{"formula": "RbLi2BiBr5Cl", "sg": "P1", "xc": "PBEsol", "remark": "doubtful", "direction-averaged hole mass m_h (harmonic mean) [m_e]": 1.920}
{"formula": "lead magnesium mercury telluride PbMg2HgTe4", "sg": "P2/m", "xc": "r²SCAN", "average distance from Mg to its 6 nearest neighbors [Å]": 3.007}
{"formula": "LaNiAl intermetallic", "sg": "C2/m", "xc": "PBEsol", "lowest Γ-point phonon frequency excluding acoustic modes (imaginary reported as negative) [1/cm]": 79.84, "electron-phonon coupling constant λ": 0.286, "average distance an electron travels between collisions at 300 K [nm]": 6.765}
{"formula": "TiFe2Co2Au", "sg": "Imm2", "xc": "r²SCAN", "remark": "doubtful", "average distance from Fe to its 6 nearest neighbors [Å]": 2.402}
{"formula": "GeSi2C2Sn", "sg": "I-4m2", "xc": "PET-OMat-S (machine-learned potential)", "formation energy [eV/atom]": 0.43}
{"formula": "Hf2CrMn3 intermetallic", "sg": "R-3m", "case": "-0.75% uniaxial strain along [1-100]", "xc": "r²SCAN", "remark": "doubtful; without LO-TO splitting", "highest Γ-point phonon frequency [1/cm]": 345}
{"formula": "ReIr5 intermetallic", "sg": "Cmmm", "case": "+1.5% biaxial strain in the (001) plane", "xc": "r²SCAN", "volume per atom [Å^3/atom]": 14.5}
{"formula": "CuAuSn intermetallic", "sg": "I4/mmm", "xc": "AM05", "volume per atom [Å^3/atom]": 17.6}
{"formula": "SrPbZnO2ICl", "sg": "Cm", "xc": "r²SCAN", "direction-averaged hole mass m_h (harmonic mean) [m_e]": 0.896}
{"formula": "Ta2Al3Sn intermetallic", "sg": "Fmmm", "xc": "OFR2", "N(E) within ~0.2 eV of E_F [states/eV per atom]": 0.314}
{"formula": "NaLi2SeCl", "sg": "I4mm", "xc": "PET-OMAD-S (machine-learned potential)", "volume per atom [Å^3/atom]": 22.0}
{"formula": "MgZn5Se6", "sg": "P3m1", "case": "on the lattice of MgZn5S6", "xc": "DD-r2SCANH", "calculated band-gap energy [eV]": 3.72}
{"formula": "tin oxide SnO2", "sg": "Pa-3", "case": "on the lattice of PbO2", "xc": "revM11", "calculated minimum direct energy gap [eV]": 6.101, "measured": "unstrained SnO2 (tetragonal, P42/mnm): band gap 3.6 eV"}
{"formula": "SiSe2F5", "sg": "C2/m", "xc": "r2SCAN+D3(BJ)", "average distance from Se to its 4 nearest neighbors [Å]": 2.519}
{"formula": "MgZn3Se3Te", "sg": "Amm2", "case": "+3% biaxial strain in the (001) plane, other dimensions held", "xc": "LDA", "energy relative to the unstrained structure [meV per atom]": 16.68, "avg. in-plane stress (+ = tension) [GPa]": 3.447}
{"formula": "MnFeCoSn intermetallic", "sg": "Pmmm", "case": "on the lattice of MnCoRuSn", "xc": "optB88-vdW", "net magnetic moment μ [Bohr magnetons per atom]": 1.01, "measured": "unstrained MnFeCoSn (F-43m): saturation moment per atom 1.025 μB (5 K, SQUID-VSM magnetometry)"}
{"formula": "Ga2Al2BP5", "sg": "R3m", "case": "+0.5% biaxial strain in the (10-10) plane", "xc": "PBEsol", "calculated minimum direct energy gap [eV]": 0.780}
{"formula": "zinc-blende ZnS", "case": "-0.8% biaxial strain in the (110) plane", "xc": "QSGW", "calculated band-gap energy [eV]": 4.16, "measured": "unstrained ZnS (cubic, F-43m): band gap 3.67 eV (298 K)"}
{"formula": "GeSiC", "sg": "Imm2", "xc": "r²SCAN", "volume per atom [Å^3/atom]": 14.2}
{"formula": "ordered Sc0.5In0.5N", "sg": "Pmma", "xc": "PBEsol", "CBM effective mass [m_e]": 0.24}
{"formula": "ordered InP0.4As0.6", "sg": "C2", "xc": "PBEsol", "formation energy [eV/atom]": -0.20}
{"formula": "SrPdPt3Ag intermetallic", "sg": "R3m", "xc": "PBEsol", "formation energy [eV/atom]": -0.41}
{"formula": "ordered Cd0.25Zn0.75O", "sg": "R3m", "case": "-2.4% biaxial strain in the (11-20) plane", "xc": "SevenNet-l3i5 (machine-learned potential)", "energy relative to the unstrained structure [meV per atom]": 8.597, "avg. in-plane stress (+ = tension) [GPa]": -4.148}
{"formula": "ordered Hf0.5Zr0.5O2", "sg": "I4_1/a", "xc": "MN15", "remark": "doubtful: it includes the strain energy of another functional's geometry", "ΔE_mix vs. P42/nmc HfO2 and P42/nmc ZrO2 [meV per atom]": 0.825}
{"formula": "WPdCu intermetallic", "sg": "Cmcm", "xc": "r²SCAN", "remark": "without LO-TO splitting", "highest Γ-point phonon frequency [1/cm]": 235}
{"formula": "Ge5C", "sg": "P2_1", "case": "+3% uniaxial strain along [010]", "xc": "r²SCAN", "N(E) within ~0.4 eV of E_F [states/eV per atom]": 0.200, "energy relative to the unstrained structure [meV per atom]": 0.580, "uniaxial stress σ (positive in tension) [GPa]": 0.339}
{"formula": "Au2MgSiTe4", "sg": "I-4", "xc": "PET-OMat-S (machine-learned potential)", "remark": "without LO-TO splitting", "highest Γ-point phonon frequency [1/cm]": 311}
{"formula": "PdGeSe4", "sg": "P2/m", "xc": "HSE06", "remark": "doubtful: it includes the strain energy of another functional's geometry", "formation energy [eV/atom]": -0.26}
{"formula": "AgSiF6", "sg": "P-1", "xc": "PBEsol", "remark": "doubtful", "mass per unit volume [g/cm^3]": 4.142, "unit-cell edge length b [Å]": 5.072}
{"formula": "fluorite-type NiSi2", "case": "+3% uniaxial strain along [110]", "xc": "HSE06", "calculated band-gap energy [eV]": 0.00}
{"formula": "YAu2 intermetallic", "sg": "I4/mmm", "xc": "r2SCAN+rVV10", "formation energy [eV/atom]": -0.94, "measured": "formation enthalpy -253.8 kJ/mol, or -0.8768 eV/atom (high-temperature direct synthesis calorimetry)"}
{"formula": "Y2O2Te", "sg": "I4/mmm", "case": "-0.8% uniaxial strain along [100]", "xc": "LDA", "volume per atom [Å^3/atom]": 18.0}